{"compound": "InNaS2", "space_group": "R-3m", "method": "r2SCAN", "computed E_gap [eV]": 2.31, "measured": "band gap = 2.3 eV"}
{"compound": "NbCrBa2S6", "space_group": "C2/m", "method": "r2SCAN", "computed E_gap [eV]": 0.84}
{"compound": "Ba2LaSbO6", "space_group": "R-3", "method": "r2SCAN", "computed E_gap [eV]": 4.91}
{"compound": "Mn(SO4)2", "space_group": "C2/m", "method": "r2SCAN+U+rVV10", "computed E_gap [eV]": 1.99}
{"compound": "MnBa3Sb2O6", "space_group": "P-3m1", "method": "r2SCAN+U", "computed E_gap [eV]": 0.00}
{"compound": "PtMgSr2O6", "space_group": "R-3", "method": "r2SCAN", "computed E_gap [eV]": 0.00}
{"compound": "KNaTe", "space_group": "Pnma", "method": "r2SCAN+rVV10", "computed E_gap [eV]": 2.66}
{"compound": "Rb2SiAs2", "space_group": "Ibam", "method": "r2SCAN+rVV10", "computed E_gap [eV]": 1.31}
{"compound": "Cr4MnZnTe8", "space_group": "F-43m", "method": "r2SCAN+rVV10", "computed E_gap [eV]": 0.07}
{"compound": "Li2O2", "space_group": "C2/m", "method": "r2SCAN", "computed E_gap [eV]": 3.28, "measured": "Li2O2 (P63/mmc): optical gap = 3.0 eV (powder, 295 K, UV/Vis diffuse reflectance)"}
{"compound": "MoCrBa2O6", "space_group": "I4/mmm", "method": "r2SCAN+U", "computed E_gap [eV]": 0.82}
{"compound": "Li2B4O7 (lithium tetraborate)", "space_group": "I41cd", "method": "r2SCAN", "computed E_gap [eV]": 6.58, "measured": "optical gap = 7.3 eV (absorption edge)"}
{"compound": "In3GaTe4", "space_group": "I-42m", "method": "r2SCAN+rVV10", "computed E_gap [eV]": 0.00}
{"compound": "VMnNaO4", "space_group": "Pnma", "method": "r2SCAN+U", "computed E_gap [eV]": 2.55}
{"compound": "magnesium scandium selenide spinel", "method": "r2SCAN", "computed E_gap [eV]": 1.53, "measured": "optical gap = 2.3 eV (a weak edge, below a stronger one near 2.8 eV, at 295 K, from a Tauc plot of absorption, on a powder)"}
{"compound": "Cr4NiCuSe8", "space_group": "F-43m", "method": "r2SCAN", "computed E_gap [eV]": 0.00}
{"compound": "BiB3O6 (bismuth triborate)", "space_group": "Pca21", "method": "r2SCAN", "computed E_gap [eV]": 4.51, "measured": "BiB3O6 (C2): band gap = 4.55 eV (single crystal)"}
{"compound": "MgLa2O4", "space_group": "I4/mmm", "method": "r2SCAN", "computed E_gap [eV]": 2.87}
{"compound": "MgAlO(PO4)", "space_group": "P21/c", "method": "r2SCAN", "computed E_gap [eV]": 5.82}
{"compound": "ZnBi2F12", "space_group": "P-1", "method": "r2SCAN+rVV10", "computed E_gap [eV]": 2.75}
{"compound": "WTeSe", "space_group": "C2/m", "method": "r2SCAN+rVV10", "computed E_gap [eV]": 0.00}
{"compound": "HfBa2Se4", "space_group": "I4/mmm", "method": "r2SCAN+rVV10", "computed E_gap [eV]": 0.80}
{"compound": "ordered Mg0.2Zn0.8Te", "space_group": "P3m1", "method": "r2SCAN+rVV10", "computed E_gap [eV]": 1.83}
{"compound": "BaCa(CO3)2", "space_group": "P321", "method": "r2SCAN", "computed E_gap [eV]": 4.79}
{"compound": "MoTe2 (molybdenum ditelluride)", "space_group": "P-6m2", "method": "r2SCAN+rVV10", "computed E_gap [eV]": 0.94, "measured": "MoTe2 (P63/mmc): band gap = 0.94 eV (room-temperature photoluminescence)"}
{"compound": "ordered CaSe0.8S0.2", "space_group": "Immm", "method": "r2SCAN+rVV10", "computed E_gap [eV]": 2.46}
{"compound": "Ag6CrSiO8", "space_group": "I41/amd", "method": "r2SCAN", "computed E_gap [eV]": 0.00}
{"compound": "KIn3Cr2O8(OH)6", "space_group": "R-3m", "method": "r2SCAN", "computed E_gap [eV]": 2.94}
{"compound": "W2O8P", "space_group": "P212121", "method": "r2SCAN+U", "computed E_gap [eV]": 0.00}
{"compound": "SmBS3", "space_group": "Pna21", "method": "r2SCAN", "remark": "4f levels left out", "computed E_gap [eV]": 2.70}
{"compound": "Bi(SO4)F", "space_group": "C2/m", "method": "r2SCAN", "computed E_gap [eV]": 4.74}
{"compound": "6R-PbI2", "space_group": "R-3m", "method": "r2SCAN+rVV10", "computed E_gap [eV]": 2.60, "measured": "PbI2 (hexagonal, P-3m1): band gap = 2.3 eV (300 K, direct)"}